Within DD-PBE0, C4 Ge2 Hf1 Ti1 (P3m1) is found to have a computed smallest direct gap of 1.773 eV.
Within CAM-B3LYP, Cu2 Hg1 S4 Si1 (Pc) ([001]–[010] shear strain: +4.5%) is found to have a computed smallest direct gap of 4.750 eV.
Within PBEsol, Cd1 Hg1 S1 Se3 Zn2 (Cm) is found to have a computed smallest direct gap of 0.313 eV.
Li1 Pt1 Ta1 Zn1 (F-43m) was studied in LDA, where its computed smallest direct gap equals 1.207 eV.
Mg1 O4 Sc2 (R3m) was studied in r2SCAN, where its computed smallest direct gap equals 3.840 eV.
AgI (silver monoiodide) (Cmme) was studied in HSE06+D3(BJ), where its computed smallest direct gap equals 3.502 eV. As measured, AgI (wurtzite, P63mc) has a band gap of 2.8 eV (300 K).
Within LDA, As4 Ca2 In2 Sr1 (C2/m) is found to have a computed smallest direct gap of 0.336 eV.
Within HSEsol, Mg5SeTe4 (I-4m2) (-2% biaxial strain in the (001) plane) is found to have a computed smallest direct gap of 2.906 eV.
Within HSE06, In1 La1 Se2 (R-3m) is found to have a computed smallest direct gap of 2.080 eV.
Cl1 F6 Rb1 (R-3m) (in the RbBrF6 lattice) was studied in r2SCAN0, where its computed smallest direct gap equals 5.463 eV.
BaCu2SiS4 (I-42m) was studied in HSE06, where its computed smallest direct gap equals 2.475 eV.
Within HSE06, KInSe2 (I-4m2) (on the lattice of KInS2) is found to have a computed smallest direct gap of 2.443 eV. As measured, KInSe2 (C2/c) has an optical gap of 2.71 eV (at an unstated temperature, from a Tauc plot of absorption, on a film).
Cd1 K1 Na1 Te2 (I-4m2) (in the KNaHgTe2 lattice) was studied in WC, where its computed smallest direct gap equals 0.945 eV.
3R-WS2 (R3m) (+1.2% shear strain between [11-20] and [1-100]) was studied in HSE06+D3, where its computed smallest direct gap equals 2.394 eV, its energy relative to the unstrained cell equals 0.589 meV/atom and its shear stress equals 1.232 GPa. As measured, unstrained WS2 (3R, R3m) has a smallest direct gap of 2.06 eV (77 K, A exciton transition energy, exciton binding not added).
Ag1 Ca1 Na1 S4 Sn1 (I-4) was studied in r2SCAN, where its computed smallest direct gap equals 2.024 eV.
Within HSE06, InGaAl3As5 (Imm2) is found to have a computed smallest direct gap of 1.864 eV.
Al1 Bi1 Ca1 O1 (P6_3mc) was studied in N12-SX, where its computed smallest direct gap equals 1.600 eV.
MgZrO3 (R-3) was studied in WC, where its computed smallest direct gap equals 4.549 eV.
MgTi2O5 (magnesium dititanate) (Cmcm) was studied in LDA, where its computed smallest direct gap equals 2.662 eV. In experiments on it, the band gap is 3.4 eV (pseudobrookite).
Mg2CdZnO4 (P-4m2) (at 6 GPa) was studied in GW (G0W0 from r2SCAN), where its computed smallest direct gap equals 3.396 eV.
Within SCAN+rVV10, Rb2CuAgZn2Se4 (C2/m) is found to have a computed smallest direct gap of 2.003 eV.
Al1 O1 Se2 Y1 (P4/nmm) was studied in HISS+SOC, where its computed smallest direct gap equals 2.449 eV and its hole mass (harmonic mean over directions) equals 0.456 m_e.
Al3 In2 N7 Sc2 (R3m) was studied in PBEsol, where its computed smallest direct gap equals 1.549 eV.
Within MS0, Hf1 S2 Se2 Sn1 (Imm2) is found to have a computed smallest direct gap of 0.373 eV.